With SevenNet-0 (machine-learned potential), we obtain for Mg$_4$SiGeO$_8$ (space group I$\bar{4}$) a B$_0$ of 94 GPa.
With SevenNet-0 (machine-learned potential), we obtain for Sc$_4$AsS$_4$ (space group I4/m) a B$_0$ of 74 GPa.
Calculations on ScTiMn4 (space group F-43m) with PET-OMat-S (machine-learned potential) yield a B$_0$ of 166 GPa.
Calculations on ZnAuPd (space group I4mm) with DFT-PBEsol yield a B$_0$ of 166 GPa.
With Stillinger-Weber (force field), we obtain for CdHg3SSeTe2 (space group Cm) a B$_0$ of 49 GPa.
With SevenNet-0 (machine-learned potential), we obtain for Ga$_2$V$_3$HfN$_2$ (space group P3m1) a B$_0$ of 152 GPa.
Calculations on Ga$_6$AgLa (space group P4/mmm) with DFT-PBEsol yield a B$_0$ of 79 GPa.
With DFT-PBEsol, we obtain for BiY$_2$SbTe$_6$ (space group Pm) a B$_0$ of 45 GPa.
Calculations on Zn$_3$CdSeTe$_2$S (space group Pm) with Stillinger-Weber (force field) yield a B$_0$ of 72 GPa.
With SOGGA, we obtain for MgGa$_2$Se$_4$ (magnesium gallium selenide) (space group P$\bar{4}$2m) a B$_0$ of 41 GPa.
With PET-MAD-S 1.6 (machine-learned potential), we obtain for Zn$_3$MgSr (space group I$\bar{4}$m2) a B$_0$ of 42 GPa.
With DFT (r2SCAN), we obtain for MgCN$_2$ (magnesium cyanamide) (space group R$\bar{3}$m) a B$_0$ of 108 GPa.
With hybrid DFT (HSE06), we obtain for AgCuTi (space group I4mm) a B$_0$ of 122 GPa.
Calculations on FeCu$_2$Br$_4$ (space group I$\bar{4}$2m) with MACE-MPA-0 (machine-learned potential) yield a B$_0$ of 17 GPa.
Calculations on Co$_3$PdSi$_4$ (space group R3) with DFT-PBEsol yield a B$_0$ of 224 GPa.
With DFT-PBEsol, we obtain for MoTi$_2$WC$_4$ (space group R3m) a B$_0$ of 319 GPa.
With DFT-PBEsol, we obtain for ScNiRhSi2 (space group I-4m2) a B$_0$ of 167 GPa.
Calculations on RbCsH$_4$N$_2$ (space group Pm) with DFT (r2SCAN) yield a B$_0$ of 14 GPa.
With MACE-MPA-0 (machine-learned potential), we obtain for Ba2CdO3 (space group C2/c) a B$_0$ of 54 GPa.
Calculations on TaRh (space group P4/mmm) with PET-OMAD-S (machine-learned potential) yield a B$_0$ of 235 GPa.
Calculations on ZnPtLa (space group P6$_3$/mmc) with DFT-PBEsol yield a B$_0$ of 91 GPa.
With DFT-PBEsol, we obtain for hexagonal beryllium nitride a B$_0$ of 217 GPa.
Calculations on Au2O3 (space group Fdd2) with DFT-PBEsol yield a B$_0$ of 99 GPa.
With DFT-PBEsol, we obtain for Ag2AlBO4 (space group I-4) a B$_0$ of 159 GPa.
With DFT-PBEsol, we obtain for Co$_4$Mn (space group I4/m) (remark: doubtful) a B$_0$ of 202 GPa.
With hybrid DFT (HSE06), we obtain for Pt$_7$Zr (space group Fm$\bar{3}$m) a B$_0$ of 253 GPa.
With MACE-MPA-0+D3(BJ) (machine-learned potential), we obtain for RbCdIrBr5Cl (space group P1) a B$_0$ of 14 GPa.
With hybrid DFT (HSE06), we obtain for RhTa$_5$ (space group P4/mmm) a B$_0$ of 224 GPa.
Calculations on MnSi (manganese monosilicide) (space group Pm$\bar{3}$m) with PET-OMAD-S (machine-learned potential) yield a B$_0$ of 233 GPa. In the lab, MnSi (P213) shows a bulk modulus of 167 GPa (X-ray diffraction in a diamond anvil cell).
With SevenNet-0 (machine-learned potential), we obtain for Mo$_2$Zr$_2$CN (space group P2/m) a B$_0$ of 209 GPa.
With HISS+SOC, we obtain for Cs2PbCl6 (space group P-3m1) a B$_0$ of 8 GPa.
With HSE12, we obtain for NiFeHf$_4$ (space group P4/mmm) a B$_0$ of 140 GPa.